Computed values

wurtzite-structure GaN with 25% of its cation sites occupied by Gd, stress-free, one quasi-random Ga36Gd12N48 cell by LDA (remark: not checked against measurements) -> a-axis length 3.318 Å, lattice parameter c 5.256 Å
monoclinic Ga2O3 (C2/m), β-gallia-type structure, axes b < c < a, β = 104° by r²SCAN -> unit cell dimension a 12.273 Å, b-axis lattice constant 3.045 Å, c 5.818 Å, ∠(a, c) 103.79 °
tetragonal Al2CaZn2 (I4/mmm) by RPBE -> unit cell dimension a 4.166 Å, c 11.5787 Å; vs measured: a = 4.127, c = 11.671 Å
wurtzite-structure GaN with 16.7% of its cation sites occupied by Lu, (0001) film at -3% biaxial strain, one quasi-random Ga40Lu8N48 cell by r2SCAN+rVV10 (remark: not checked against measurements) -> a-axis length 3.167 Å, lattice parameter c 5.350 Å
wurtzite ZnO, (0001) film at +3% biaxial strain by LDA (remark: not checked against measurements) -> a-axis length 3.283 Å, lattice parameter c 4.984 Å
AlB2-type HfB2 (P6/mmm) by RPBE -> unit cell dimension a 3.163 Å, c 3.509 Å; vs measured: a = 3.141, c = 3.47 Å (ZrB2 type, hexagonal, X-ray diffraction)
La-substituted GaN in the layered hexagonal phase, kept flat, with La at 16.7% cation-site occupancy, clamped to the wurtzite phase's (0001) plane at +3% biaxial strain, one quasi-random Ga40La8N48 cell by r²SCAN (remark: not checked against measurements) -> a-axis length 3.421 Å, lattice parameter c 5.148 Å
Ca and Si co-doped wurtzite AlN (8.33% and 8.33% of cation sites, respectively), (0001) film at +1% biaxial strain, one quasi-random Al40Ca4Si4N48 cell by LDA (remark: not checked against measurements) -> a-axis length 3.155 Å, lattice parameter c 4.963 Å